LaAuSb2 (P4/nmm): calculated and measured properties

Volume: calculated: PBE0 26.12 Å³/atom; PET-OMAD-S (machine-learned potential) 25.27 Å³/atom; vdW-DF-cx 25.46 Å³/atom; BLYP 28.69 Å³/atom; DFT (PBE) 26.59 Å³/atom; vdW-DF2 29.69 Å³/atom; optB86b-vdW 25.94 Å³/atom; DFT (PBEsol) 25.29 Å³/atom; B3LYP 27.81 Å³/atom; r2SCAN+SOC 26.43 Å³/atom; SCAN 25.95 Å³/atom; HSE06 hybrid DFT 26.14 Å³/atom; r2SCAN meta-GGA 26.51 Å³/atom; DFT-LDA 24.8 Å³/atom | lab: 25.66 Å³/atom (diffraction)
Lattice constant a: calculated: r2SCANh 4.429 Å; r2SCAN meta-GGA 4.448 Å; r2SCAN0 4.409 Å; vdW-DF3-opt2 4.467 Å; HSE06 hybrid DFT 4.42 Å; vdW-DF-cx 4.441 Å; DFT (PBEsol) 4.421 Å; PBE0 4.417 Å; vdW-DF2 4.701 Å; BEEF-vdW 4.524 Å; PBE+D3 4.436 Å; DFT (PBE) 4.495 Å; DFT-LDA 4.394 Å; LAK 4.538 Å | lab: 4.436 Å (diffraction)